Computed values

Compound & Space group & System & experimental value & Theory & Remark & Result \\
\hline
cubic perovskite RbZnF3 & - & +2% (110) biaxial strain & unstrained RbZnF3 (Pm-3m): refractive index = 1.508 (powder, at 589 nm, grain immersion) & GGA-PBEsol & - & lowest zone-center optical phonon frequency (negative if imaginary) 103.2 cm^-1; mean high-frequency relative permittivity 2.542; long-wavelength refractive index n_∞ averaged over polarisation directions 1.594 \\
ordered K0.5Li0.5NbO3 & R3 & - & - & GGA-PBEsol & - & theoretical density 4.405 g cm⁻³; avg. NN distance r_NN 1.979 Å; lattice constant a 5.539 Å; unit cell dimension c 13.95 Å; mean distance between the potassium site and the 6 closest atoms 2.682 Å \\
Li2GaAlO4 & C2/m & +2% biaxial strain in the (001) plane & - & HSE06@PBE & - & theoretical band gap 6.14 eV \\
tetragonal InTe & I4/mcm & at 8 GPa & InTe (Fm-3m) at ambient pressure: volume = 29.22 Å³/atom (diffraction) & revPBE & doubtful: the k-mesh, or the interpolation on it, may be too coarse & V/N 27.6 Å3/atom \\
ZnIn2PbO6 & P-6m2 & - & - & r²SCAN & - & V/N 13.2 Å3/atom \\
CoNi3Ge2Si2 & Pm & +2.4% (001) biaxial strain & - & GGA-PBEsol & - & V/N 12.6 Å3/atom \\
ordered Cd0.5Zn0.5Te & P-4m2 & +1.2% (110) biaxial strain & - & r²SCAN & - & V/N 32.1 Å3/atom \\
t-HfO2 & - & +2% biaxial (110) strain at constant perpendicular cell length & unstrained HfO2 (P21/c): highest zone-centre phonon = 773 cm⁻¹ (Raman scattering) & CHGNet 0.3.0+D3(BJ) (machine-learned potential) & without LO-TO splitting & ω_max(Γ) 623 cm^-1 \\
TaWC2 & R-3m & - & - & revPBE & - & electronic density of states near the Fermi level (within about 0.2 eV) 0.388 states/eV per atom; avg. Fermi velocity v_F 7.297 10⁵ m/s \\
Ge2Ga2Te5 & P-3m1 & on the lattice of Ge2Sc2Te5 & - & DFT-LDA & - & electronic density of states near the Fermi level (within about 0.2 eV) 0.437 states/eV per atom \\
GeBi2Te4 & - & 2D sheet & - & PBEsol+SOC & doubtful & WF 4.60 eV \\
Ag3Pt & Pm-3m & +2.25% biaxial (001) strain at constant perpendicular cell length & - & r²SCAN & - & avg. NN distance r_NN 2.900 Å; shortest center-to-vertex distance in the Ag coordination polyhedron 2.900 Å; longest Ag bond length in the first coordination shell 2.932 Å \\
KBiO2 & R-3m & - & - & r²SCAN & - & m_e* 0.37 m0 \\
Pb2SnO4 & P42/mbc & at 2 GPa & - & GGA-PBE & doubtful & direction-averaged hole mass m_h (harmonic mean) 1.258 m0 \\
LaBiAl2O6 & P42/mcm & -3% (001) biaxial strain & - & r²SCAN & - & direction-averaged hole mass m_h (harmonic mean) 0.561 m0; E_strained − E_unstrained 23.82 meV per atom; mean biaxial stress (tension positive) -12.12 GPa \\
HfPt3Si4 & Pm & +0.8% axial strain in the [100] direction & - & r²SCAN & - & lattice constant a 5.709 Å; lattice constant b 3.626 Å; unit cell dimension c 6.213 Å; theoretical density 11.31 g cm⁻³; avg. NN distance r_NN 2.469 Å; shortest center-to-vertex distance in the Si coordination polyhedron 2.416 Å \\
InGa2ScN4 & P3m1 & - & - & GGA-PBEsol & - & theoretical density 5.635 g cm⁻³; avg. NN distance r_NN 1.999 Å; lattice constant a 3.343 Å; unit cell dimension c 10.81 Å; mean distance between the scandium site and the 4 closest atoms 2.064 Å \\
Fe3Ni3Si2 & Pmmm & +2% (100) biaxial strain & - & GGA-PBE & - & longest Fe bond length in the first coordination shell 2.613 Å; strain perpendicular to the (100) plane -3.192 % \\
ordered Ga1.5Al0.5NSb & Pmm2 & - & - & GGA-PBE & - & theoretical density 5.484 g cm⁻³; avg. NN distance r_NN 2.177 Å; lattice constant a 3.283 Å; lattice constant b 4.054 Å; unit cell dimension c 11.55 Å; mean distance between the nitrogen site and the 4 closest atoms 2.048 Å \\
InVCSn & P3m1 & - & - & GGA-PBEsol & - & electronic density of states near the Fermi level (within about 0.2 eV) 0.696 states/eV per atom; avg. Fermi velocity v_F 2.741 10⁵ m/s; spin polarization near the Fermi level 38.65 %; maximum site-projected spin moment 0.574 Bohr magnetons \\
SiC3 & R3m & +0.75% biaxial strain in the (0001) plane & - & GGA-PBEsol & - & E_strained − E_unstrained 1.821 meV per atom; mean biaxial stress (tension positive) 4.889 GPa \\
LuOs2Si2 & I4/mmm & -3% (100) biaxial strain & - & GGA-PBEsol & - & V/N 15.6 Å3/atom \\
B2PN & P-4m2 & - & - & r²SCAN & - & second-order elastic constant C13 110.6 GPa; second-order elastic constant C33 520.9 GPa; second-order elastic constant C44 250.6 GPa \\
RePd9 & P-6m2 & - & - & DFT-LDA & - & theoretical density 13.34 g cm⁻³; avg. NN distance r_NN 2.695 Å; lattice constant a 2.714 Å; unit cell dimension c 22.33 Å; mean distance between the palladium site and the 12 closest atoms 2.725 Å \\
ordered TiSi0.5Ge0.5 & C2/m & - & - & GGA-PBE & - & formation energy per atom -0.50 eV atom⁻¹ \\
In2AlP2As & Imm2 & -1% axial strain in the [010] direction & - & MACE-MPA-0 (machine-learned potential) & - & E_strained − E_unstrained 0.663 meV per atom; stress along the uniaxial loading direction (positive for tension) -0.841 GPa \\
hcp Ru & P63/mmc & +1.5% (10-10) biaxial strain & unstrained Ru (P63/mmc): volume = 13.55 Å³/atom (diffraction) & GFN1-xTB (tight binding) & - & V/N 14.4 Å3/atom \\
AlB2-type TaB2 & - & pressure: 4 GPa & TaB2 (P6/mmm) at ambient pressure: volume = 8.93 Å³/atom (diffraction) & GGA-PBE & - & V/N 9.1 Å3/atom \\
D022-TiGa3 & I4/mmm & +1.6% biaxial strain in the (100) plane, other dimensions held & - & DFT-LDA & - & electronic density of states near the Fermi level (within about 0.2 eV) 0.363 states/eV per atom; avg. Fermi velocity v_F 5.492 10⁵ m/s \\
SrCaF4 & R-3m & - & - & DFT-LDA & doubtful: it includes the strain energy of another functional's geometry & formation energy per atom -4.15 eV atom⁻¹ \\
alpha-Si3N4 & - & +0.8% (10-10) biaxial strain & - & PET-OMat-S (machine-learned potential) & - & E_strained − E_unstrained 1.882 meV per atom; mean biaxial stress (tension positive) 3.555 GPa \\
EuIn2As2 & P63/mmc & +2% [1-100] uniaxial strain, lateral dimensions fixed & - & GGA-PBEsol & - & maximum site-projected spin moment 6.770 Bohr magnetons; E_strained − E_unstrained 2.890 meV per atom; stress along the uniaxial loading direction (positive for tension) 1.714 GPa \\